{"compound": "BaS2", "space_group": "Immm", "method": "LC-ωPBE", "theoretical band-gap energy [eV]": 7.27, "experiment": "BaS2 (C2/c): band gap = 2.72 eV (nanostructure, diffuse reflectance)"}
{"compound": "MgPtPd2", "space_group": "P4/mmm, no. 123", "method": "DFT-LDA", "theoretical band-gap energy [eV]": 0.00}
{"compound": "YLuO3", "space_group": "Pnma", "system": "+4.5% biaxial strain in the (001) plane", "method": "r²SCAN", "theoretical band-gap energy [eV]": 4.57}
{"compound": "Hg6SSe2Te3", "space_group": "Pm, no. 6", "method": "HSE", "theoretical band-gap energy [eV]": 0.00}
{"compound": "MgHf3C4", "space_group": "Pm-3m, no. 221", "method": "HSE", "theoretical band-gap energy [eV]": 0.00}
{"compound": "SnGe5Si2", "space_group": "I-4, no. 82", "method": "TASK", "theoretical band-gap energy [eV]": 0.81}
{"compound": "NiPtBi2", "space_group": "P-3m1, no. 164", "method": "r²SCAN", "theoretical band-gap energy [eV]": 0.00}
{"compound": "NaIn2GaBr4", "space_group": "P2/m, no. 10", "system": "on the lattice of NaIn2GaI4", "method": "GW (G0W0 from r²SCAN)", "theoretical band-gap energy [eV]": 3.49}
{"compound": "LiZn2InO4", "space_group": "I-42m, no. 121", "method": "GW (G0W0 from HSE06)", "theoretical band-gap energy [eV]": 3.29}
{"compound": "Be4Te3O", "space_group": "P-43m, no. 215", "method": "HSE", "theoretical band-gap energy [eV]": 0.56}
{"compound": "ZrNi2P2", "space_group": "I4/mmm, no. 139", "method": "r²SCAN+rVV10", "theoretical band-gap energy [eV]": 0.00}
{"compound": "Ga2PAs", "space_group": "P3m1, no. 156", "system": "+2.25% shear strain between [11-20] and [1-100]", "method": "r²SCAN", "theoretical band-gap energy [eV]": 1.12, "experiment": "unstrained Ga2PAs (alloy, F-43m): band gap = 2.0 eV (300 K)"}
{"compound": "MgCd2ZnO4", "space_group": "R3m", "system": "+1.8% shear strain between [0001] and [11-20]", "method": "HSE", "theoretical band-gap energy [eV]": 1.54}
{"compound": "wurtzite CdTe", "space_group": "P63mc", "system": "-0.75% biaxial strain in the (11-20) plane", "method": "HSE", "theoretical band-gap energy [eV]": 1.57, "experiment": "CdTe (P63mc): band gap = 1.47 eV (film, UV-Vis absorption)"}
{"compound": "ZrTi2Pd", "space_group": "P4/mmm, no. 123", "method": "HSE", "theoretical band-gap energy [eV]": 0.00}
{"compound": "Sr3AlIn2", "space_group": "P4/mmm, no. 123", "method": "rev-vdW-DF2", "theoretical band-gap energy [eV]": 0.00}
{"compound": "InB4P5", "space_group": "R3m, no. 160", "method": "HISS", "theoretical band-gap energy [eV]": 0.00}
{"compound": "Rb2AuCuSe2", "space_group": "C2/m, no. 12", "system": "+1% uniaxial strain along [001]", "method": "HSE", "theoretical band-gap energy [eV]": 2.37}
{"compound": "Cu2Ga3", "space_group": "P-3m1", "system": "on the lattice of Cu2Al3", "method": "HSE", "theoretical band-gap energy [eV]": 0.00}
{"compound": "VW", "space_group": "Fd-3m, no. 227", "system": "on the lattice of TaW", "method": "HSE", "theoretical band-gap energy [eV]": 0.00}
{"compound": "Ga7P4As3", "space_group": "R3m, no. 160", "method": "HSE", "theoretical band-gap energy [eV]": 1.99}
{"compound": "PdTe2", "space_group": "P-3m1", "system": "-2% uniaxial strain along [11-20]", "method": "WC", "theoretical band-gap energy [eV]": 0.00, "experiment": "unstrained PdTe2 (C6, P-3m1): band gap = 0 eV (a metal, no gap)"}
{"compound": "TiSiN2O", "space_group": "Cc, no. 9", "method": "LDA+U", "theoretical band-gap energy [eV]": 2.45}
{"compound": "AlZn3", "space_group": "R-3m, no. 166", "system": "-1.5% biaxial strain in the (0001) plane", "method": "HSE", "remark": "doubtful: it relaxed to a cell whose proportions differ from the given one's by over 8%", "theoretical band-gap energy [eV]": 0.00}